Simulation summary

We ran Tersoff (force field) on R8 Ge (space group R-3) and found that its volume is 20.9 Å³/atom. In the lab, Ge (Fd-3m) shows a volume of 22.64 Å³/atom (298 K, diffraction). When 3R-Nb2CS2 is calculated with rev-vdW-DF2, the volume is 15.8 Å³/atom. Measurements on it find a volume of 15.76 Å³/atom (diffraction). We ran GFN1-xTB (tight binding) on Al12As9Sb2P (space group Pm) and found that its volume is 22.1 Å³/atom. When Al2SeS (space group R3m) is calculated with PBE+D3(BJ), the volume is 22.9 Å³/atom. When Ga4AlP5 (space group I-4) is calculated with DFT (PBE), the volume is 20.9 Å³/atom. When nickel(II) telluride (NiTe) (space group R-3m) is calculated with PBE+D3(BJ), the volume is 20.3 Å³/atom. In experiments on NiTe (P63/mmc), the volume is 18.15 Å³/atom (diffraction). When cubic niobium carbide is calculated with DFT (PBEsol), the volume is 11.0 Å³/atom. In experiments on NbC (Fm-3m), the volume is 11.16 Å³/atom (diffraction). When TiSbSe2Te2 (space group Pm) is calculated with PBE+D3(BJ), the volume is 26.1 Å³/atom. When WMoTe4 (space group Pmma) is calculated with rev-vdW-DF2, the volume is 25.4 Å³/atom. When Ti4FeCo5Ga2 (space group Amm2) is calculated with SevenNet-0 (machine-learned potential), the volume is 13.0 Å³/atom. We ran MACE-MPA-0+D3(BJ) (machine-learned potential) on Ga4TeSe2S (space group Cm) and found that its volume is 24.9 Å³/atom. We ran PET-MAD-S 1.6+D3(BJ) (machine-learned potential) on Mo2S3Se (space group C2/m) and found that its volume is 18.6 Å³/atom. When monoclinic AlGaO3 is calculated with DFT (PBEsol), the volume is 10.1 Å³/atom. We ran PET-OMat-S (machine-learned potential) on AlGa5P2As4 (space group P1) and found that its volume is 22.7 Å³/atom. We ran r2SCAN meta-GGA on zinc-blende tin carbide (space group F-43m) and found that its volume is 16.1 Å³/atom. We ran DFT (PBEsol) on Ga4Te3SSe2 (space group P1) and found that its volume is 27.3 Å³/atom.